Compound	Symmetry	Case	Functional	Result	lab value
Al3P2Sb	Imm2	-	PBE	computed Eg 0.70 eV	-
β-MnO2	P42/mnm	-	LDA	DOS within ~0.4 eV of EF 0.276 states/eV per atom; largest atomic spin magnetic moment 2.583 μ_B	ordered moment = 2.34 μB (rutile, for Mn, neutron scattering)
KO3Cl	-	(010) slab, ~11 Å thick, outermost O replaced by Se	r²SCAN	ionisation energy 6.18 eV	-
In3P2Sb	P3m1	Si_Sb center, 1 out of 4	PET-OMat-S (machine-learned potential)	substitution energy 0.71 eV	-